Computed values

InO3Sc (#146), Cd_In center (site 1 of 2), site fraction 1/8
functional: DFT (r2SCAN)
total spin moment per cell: 1 Bohr magnetons
maximum spin magnetic moment on a single atom: 0.136 Bohr magnetons

H2KO2P (#15), V_O[0] center, calculated in a cell of 24 atoms
functional: hybrid DFT (HSE06)
avg. 1NN radial relaxation around the defect (+ outward, − inward): -0.241 angstrom
greatest distance moved by any host atom: 0.301 angstrom

AuAg5Zn6 (Cmmm), (010) surface, 6.6 Å film
functional: DFT-PBEsol
remark: doubtful
mean density of states in a window of roughly ±0.2 eV centred on EF: 0.351 states/eV per atom

As2Ge3P (#12)
functional: HSE12s
computed min. direct gap: 1.102 eV
hole conductivity effective mass (directional harmonic mean): 0.306 m₀

In6S4SeTe3 (#1)
functional: DFT (LDA)
remark: doubtful: it includes the strain energy of another functional's geometry
E_form: -0.53 eV/atom

Ag2Se3Si (100) surface (#36), thickness t = 18.0 Å
functional: HISS
ionization potential: 6.26 eV

kesterite Cu2ZnSnSe4 (I-4), Al substituting for Cu (site 1 of 2), 1 in 8
functional: r2SCAN+D3(BJ)
remark: doubtful
substitutional energy: 0.05 eV

RhRu5 (11-20) surface (#187), thickness t = 5.4 Å
functional: DFT-PBEsol
E_vac − EF: 4.64 eV

Sr3CaAg8Al8 (I4mm)
functional: PET-MAD-S 1.6 (machine-learned potential)
shear modulus (VRH average): 22.72 GPa
Young's modulus (Voigt–Reuss–Hill average): 60.57 GPa
largest normal-mode wavenumber at the simulation cell's Brillouin-zone center: 265.4 1/cm
excess enthalpy over a mechanical mixture of P4/nmm SrAg2Al2 and P4/nmm CaAg2Al2: 1.684 meV/atom
Poisson's ratio (Hill): 0.333
speed of sound (longitudinal, polycrystalline): 4.145 km s⁻¹

Co5Fe2Ti (#139)
functional: DFT-PBEsol
C13: 208.4 GPa
C33: 249.4 GPa
C44: 134.9 GPa
maximum spin magnetic moment on a single atom: 2.669 Bohr magnetons
Poisson's ratio (Hill): 0.348
speed of sound (longitudinal, polycrystalline): 6.153 km s⁻¹

MgYAu2 (P4/mmm)
functional: DFT (LDA)
mean density of states in a window of roughly ±0.4 eV centred on EF: 0.516 states/eV per atom

Ba2Bi2In2P (010) surface (#12), thickness t = 8.6 Å
functional: hybrid DFT (HSE06)
remark: doubtful: it includes the strain energy of another functional's geometry
specific surface energy: 0.42 J m⁻²

C2HfW2 (#166), Si_C center, site fraction 1/14
functional: MACE-MPA-0 (machine-learned potential)
substitutional energy: 2.28 eV

Co2Pt2Cu (Imm2), (110) surface, 8.5 Å film
functional: hybrid DFT (HSE06)
remark: doubtful: the run may have ended in a false, metastable or unconverged electronic or spin state
mean density of states in a window of roughly ±0.2 eV centred on EF: 0.307 states/eV per atom
spin polarization around the Fermi energy: -8.69 %
maximum spin magnetic moment on a single atom: 2.353 Bohr magnetons

BaAu2Sn2 (P4/nmm), (100) surface, 9.5 Å film
functional: DFT (r2SCAN)
nearest-neighbor distance averaged over all atoms: 2.897 angstrom
slab thickness d between the centres of the outermost atoms: 7.892 angstrom
shortest interatomic distance: 2.728 angstrom

Ni2RuW (100) surface (#139), thickness t = 3.6 Å
functional: DFT-PBEsol
specific surface energy: 2.88 J m⁻²

Ga2In2PSb3 (11-20) surface (#166), thickness t = 9.9 Å
functional: DFT-PBEsol
remark: doubtful
mean density of states in a window of roughly ±0.2 eV centred on EF: 0.420 states/eV per atom

theta-alumina, Cr_Al center (6-fold site), site fraction 1/12
functional: GAM
total spin moment per cell: 3 Bohr magnetons

Mn2FeGe, (110) film, about 8 Å thick
functional: DFT-PBEsol
remark: doubtful
E_vac − EF: 4.70 eV

L12 Pd3Ti, As_Pd center, site fraction 1/24
functional: DFT (r2SCAN)
substitutional energy: 1.94 eV

HfMoO4 (110) surface (#141), thickness t = 3.5 Å
functional: DFT (r2SCAN)
ionization potential: 3.88 eV

Hf3Se9TeV2 (#156), Bi_V center (next to 6 Se), site fraction 1/6
functional: r2SCAN+D3(BJ)
lattice parameter a: 3.716 angstrom
c lattice constant: 30.85 angstrom
average distance from the dopant site to its 6 nearest neighbors: 2.879 angstrom
change in average atomic volume: 2.849 %

Ag6LaSr2 (10-10) surface (#191), thickness t = 21.3 Å
functional: DFT (r2SCAN)
E_vac − EF: 3.18 eV

CuPd2Sc (#123), Co_Cu center, site fraction 1/8
functional: HSE12s
remark: doubtful
mean density of states in a window of roughly ±0.4 eV centred on EF: 0.109 states/eV per atom

GaPt3Si4Sr2 (#21), Al_Si center (site 1 of 3), site fraction 1/12
functional: LAK
mean density of states in a window of roughly ±0.4 eV centred on EF: 0.352 states/eV per atom

Co4GaSe8 (001) surface (#216), thickness t = 10.0 Å
functional: hybrid DFT (HSE06)
computed band gap: 0.00 eV

C3HfMoTa2 (#8)
functional: DFT (r2SCAN)
lattice parameter a: 5.403 angstrom
lattice constant b: 3.120 angstrom
c lattice constant: 10.42 angstrom
density ρ: 12.91 g cm⁻³
nearest-neighbor distance averaged over all atoms: 2.198 angstrom
average distance d_avg from Hf to the 6 nearest atoms: 2.275 angstrom

ZnAl4As4Se (R3m), (11-20) surface, 6.0 Å film
functional: vdW-DF3-opt2
ionization potential: 5.51 eV

Ag2CdGeS4 (100) surface (#121), thickness t = 5.6 Å
functional: HSE12
computed band gap: 2.54 eV
measured: bulk Ag2CdGeS4 (Pna21): band gap 2.32 eV (UV/vis/NIR diffuse reflectance)

Hf4SSe6Te (#8), V_Hf[0] center (next to 2 S, 2 Se and 2 Te), 36-atom supercell, referenced to the pure elements
functional: BEEF-vdW
remark: doubtful: it includes the strain energy of another functional's geometry
formation energy: 5.45 eV

Mo2NbW5 (#12)
functional: HSE12s
mean density of states in a window of roughly ±0.4 eV centred on EF: 0.355 states/eV per atom

ordered Mg0.5Cd0.5O (#59), Cd_Mg[0] center, calculated in a cell of 32 atoms
functional: SG4
computed widest gap in the density of states around EF: 0.404 eV
computed ε(lowest unoccupied) − ε(highest occupied): 0.404 eV